Simulation summary

Formula & Space group & Case & Theory & Remark & Result & experiment \\
\hline
rhombohedral ScBN$_{2}$ & R3m & - & DFT-PBEsol & doubtful & lattice constant c 15.39 Å & - \\
orthorhombic CsYHgSe$_{3}$ & Cmcm & - & DFT-PBEsol & - & hole mass (harmonic mean over directions) 0.396 m_e & - \\
trigonal In$_{2}$AlAs$_{3}$ & P3m1 & -3.6% uniaxial deformation along [11$\bar{2}$0], cell otherwise fixed & DFT-PBEsol & - & energy relative to the unstrained cell 12.67 meV/atom; uniaxial stress, positive in tension -4.200 GPa & - \\
tetragonal Sc$_{3}$GaN$_{4}$ & P4/mmm & - & PBE+D3(BJ)-ATM & - & volume 10.9 Å³/atom & - \\
tetragonal SrCaSn$_{2}$O$_{6}$ & I$\bar{4}$2m & - & MACE-MPA-0 (machine-learned potential) & - & lowest optical phonon at the zone centre (negative if imaginary) -136.9 cm⁻¹ & - \\
Rb2CrF6 & Fm-3m & - & revTPSS & - & volume 18.0 Å³/atom & volume 17.20 Å³/atom (diffraction) \\
tetragonal AuInSe$_{2}$ & P$\bar{4}$m2 & - & DFT-r2SCAN & - & density 7.057 g/cm³; mean distance to the nearest neighbour 2.610 Å; lattice constant a 4.263 Å; lattice constant c 6.083 Å; mean distance from the Au site to its 4 nearest neighbours 2.601 Å & - \\
LiAuSe & P63/mmc & on the lattice of LiAuTe & PET-MAD-S 1.6 (machine-learned potential) & without LO-TO splitting & highest zone-center phonon frequency 170 cm-1 & - \\
GeSiO4 & Cc & on the lattice of SnSiO4 & DFT-PBEsol & - & calculated band gap 4.20 eV & - \\
HfZrTi2Si4 & Pmmm & - & DFT-PBEsol & - & density of states within about 0.2 eV of the Fermi level 0.506 states/eV per atom & - \\
monoclinic Zr$_{2}$Se$_{3}$Te & Cm & biaxially strained by -1% in the (100) plane & r2SCAN+D3(BJ) & - & lattice constant a 14.40 Å; lattice constant b 3.795 Å; lattice constant c 6.576 Å; density 5.677 g/cm³; mean distance to the nearest neighbour 2.711 Å; shortest distance from Zr to its first shell of neighbours 2.664 Å & - \\
trigonal Pb$_{4}$Nb$_{2}$O$_{9}$ & P$\bar{3}$m1 & - & DFT-r2SCAN & - & mean electron effective mass 0.54 m_e & - \\
trigonal ScCu$_{2}$GaO$_{4}$ & P$\bar{3}$m1 & uniaxial strain ∥ [0001]: -1.6% & DFT-PBEsol & - & energy relative to the unstrained cell 3.473 meV/atom; uniaxial stress, positive in tension -5.766 GPa & - \\
PdAgNiIn & P3m1 & - & DFT-PBE & - & density of states within about 0.2 eV of the Fermi level 0.617 states/eV per atom; mean Fermi velocity 4.655 10⁵ m/s & - \\
cubic cesium thallium trichloride & Fm$\bar{3}$m & biaxially strained by -1% in the (001) plane & DFT-PBE & - & mean electron effective mass 0.29 m_e & - \\
HgIn2S4 & Fd-3m & - & DFT-PBEsol & - & formation energy -0.51 eV/atom & - \\